First-principles data

We ran LDA on Li2ZrN2 in P-3m1 (+2% uniaxial strain along [11-20], other dimensions held) and found that its theoretical band gap is 1.7 eV. When β-cristobalite SiO2 in I-42d (+2% uniaxial strain along [001], other dimensions held) is calculated with GW (G0W0 from PBE), the theoretical band gap is 8.8 eV. As measured, unstrained SiO2 (quartz, P3121) has a band gap of 9.0 eV (approximate). We ran rSCAN on rock-salt ClLi and found that its theoretical band gap is 7.3 eV. Experimentally, it has a band gap of 9.5 eV (approximate, exciton absorption not clearly separated, optical absorption). When In4NSb3 in P-43m, No. 215 is calculated with PBEsol, the theoretical band gap is 0.0 eV. We ran PBE on CsCl-type BrCs and found that its theoretical band gap is 4.2 eV. In the lab, it shows a band gap of 7.3 eV. We ran LDA+SOC on rock-salt CTa in Fm-3m, No. 225 and found that its theoretical band gap is 0.0 eV. We ran PBE on As2CaZn2 in P-3m1, No. 164 (at 6 GPa) and found that its theoretical band gap is 0.6 eV. When ordered Cd0.5Zn0.5Se in R3m, No. 160 is calculated with HSE06@PBE, the theoretical band gap is 1.6 eV. In the lab, Cd0.5Zn0.5Se (alloy, F-43m) shows a band gap of 2.1 eV (experimental value quoted from Adachi's 2009 compilation). We ran PBE0@PBE on SeZn (+0.75% equibiaxial strain in (001)) and found that its theoretical band gap is 3.1 eV. Experimentally, unstrained SeZn (zincblende, F-43m) has a band gap of 2.67 eV. When cubic AsB in F-43m, No. 216 (+1.6% [001] uniaxial strain) is calculated with HSE06@PBE, the theoretical band gap is 1.7 eV. In experiments on unstrained AsB (cubic (zinc blende), F-43m), the band gap is 1.82 eV (single crystal, 300 K, UV-visible absorption). When MoSiAs in P4/nmm is calculated with PBEsol, the theoretical band gap is 0.0 eV. When ordered In0.5Ga0.5P0.5Sb0.5 in P4mm, No. 99 (lattice fixed to that of InGaAsSb) is calculated with AM05, the theoretical band gap is 0.0 eV. We ran HSE06@PBE on inverse perovskite NSbSr3 (at 2 GPa) and found that its theoretical band gap is 1.1 eV. In the lab, NSbSr3 (Pm-3m) at ambient pressure shows a band gap of 1.15 eV (powder, diffuse reflectance). When Au2Na in Fd-3m, No. 227 is calculated with TPSS, the theoretical band gap is 0.0 eV. When InTe in Fm-3m (at 1.5 GPa) is calculated with r²SCAN, the theoretical band gap is 0.0 eV. In experiments on InTe (tetragonal TlSe-type, I4/mcm) at ambient pressure, the band gap is 0.4 eV (77 K, scanning tunnelling spectroscopy). We ran B3PW91 on zinc-blende BN and found that its theoretical band gap is 6.3 eV. Experimentally, it has a band gap of 6.5 eV (cubic). When antifluorite K2Se is calculated with PBE+SOC, the theoretical band gap is 2.1 eV. When ordered Mg0.5Cd0.5Se in P3m1, No. 156 (lattice fixed to that of MgZnSe2) is calculated with LDA, the theoretical band gap is 1.5 eV. When Ba2O6WZn in Fm-3m, No. 225 (at 4 GPa) is calculated with WC, the theoretical band gap is 2.9 eV. When MgCuP in P63/mmc is calculated with PBEsol, the theoretical band gap is 0.0 eV. When BaGeHSc in P3m1, No. 156 (lattice fixed to that of BaAlGeH) is calculated with r2SCAN0, the theoretical band gap is 2.4 eV. We ran GW (G0W0 from PBEsol) on 2H-SiC in P63mc (-0.8% biaxial strain in the (11-20) plane) and found that its theoretical band gap is 3.1 eV. In experiments on unstrained SiC (2H, P63mc), the band gap is 3.33 eV. When Nb2TaW in F-43m, No. 216 is calculated with PBEsol, the theoretical band gap is 0.0 eV. We ran PBEsol on B1 LaTe (at 3 GPa) and found that its theoretical band gap is 0.0 eV. Measurements on LaTe (NaCl type, Fm-3m) at ambient pressure find a band gap of 0 eV (a metal, no gap).